Computed values

With SevenNet-0 (machine-learned potential), we obtain for TaW2VO8 [Cmm2, orthorhombic] (remark: doubtful: it relaxed to a cell whose proportions differ from the given one's by over 8%) a V/N of 12.0 Å^3/atom.

With PBEsol, we obtain for Co4N [Pm-3m] a ΔEf of 0.01 eV per atom.

With PBEsol, we obtain for AlN [P-6m2, hexagonal] a relative energy vs. the wurtzite polymorph of 767.9 meV per atom.

Calculations on double perovskite FeMnLa2O6 [P2_1/c, monoclinic] with PBE+U yield a V/N of 12.6 Å^3/atom.

With r2SCAN, we obtain for Ba2SbTaO6 [P4/mmm, tetragonal] a V/N of 15.1 Å^3/atom.

With SevenNet-l3i5 (machine-learned potential), we obtain for TaKF6 [P4_2/mcm, tetragonal] a ΔEf of -3.32 eV per atom.

With PBEsol, we obtain for InCo6ScN2 [P4/mmm, tetragonal] an a of 3.784 angstrom, a unit-cell parameter c of 7.583 angstrom, a theoretical density of 8.278 g cm⁻³, a mean nearest-neighbour (NN) spacing of 2.047 angstrom, a minimum first-shell distance around Co of 1.880 angstrom and a longest Co–X distance (X = first-shell neighbor) of 1.911 angstrom.

With SCAN, we obtain for AgIr [P-6m2, hexagonal] (at the lattice parameters of CoAg) a net spin moment of 0.00 μB per atom.

Calculations on ScPS4 [I-4, tetragonal] with PET-OMAD-S+D3(BJ) (machine-learned potential) (remark: doubtful: the cell is unstable against strain in DFT) yield a stiffness matrix element C11 of 68.48 GPa, a stiffness matrix element C12 of 23.31 GPa, a stiffness matrix element C13 of 19.80 GPa, a stiffness matrix element C33 of 26.33 GPa and a stiffness matrix element C44 of 19.04 GPa.

With r2SCAN, we obtain for Fe3Ni4 [C2/m] (-3% biaxial strain in the (100) plane) a net spin moment of 1.60 μB per atom.

Calculations on a sheet of FeBr2 with r2SCAN yield a net spin moment of 1.33 μB per atom.

Calculations on NbVO5 [Cm] with r2SCAN yield a minimum first-shell distance around Nb of 1.772 angstrom and a longest Nb–X distance (X = first-shell neighbor) of 1.950 angstrom.

Calculations on Pb2SiGe3 [Cm] (+3.6% uniaxial strain along [001], other dimensions held) with PBEsol yield a near-Fermi-level density of states (DOS, window half-width ≈ 0.2 eV) of 0.124 states/eV per atom, an elastic strain energy of 7.851 meV per atom and a uniaxial tensile stress (negative in compression) of 2.543 GPa.

With SevenNet-0+D3(BJ) (machine-learned potential), we obtain for ZrSi2O6 [C222, orthorhombic] ((001) plane strained biaxially by +1.2%) a V/N of 17.6 Å^3/atom.

Calculations on fluorite CdF2 [Fm-3m] with PBE+D3 yield a V/N of 13.6 Å^3/atom. Measurements on CdF2 (Fm-3m) find a volume of 13.03 Å³/atom (diffraction).

Calculations on MoTiCSi [R3m, rhombohedral] with LDA yield a near-Fermi-level density of states (DOS, window half-width ≈ 0.2 eV) of 0.776 states/eV per atom and a ⟨vF⟩ of 3.385 10⁵ m/s.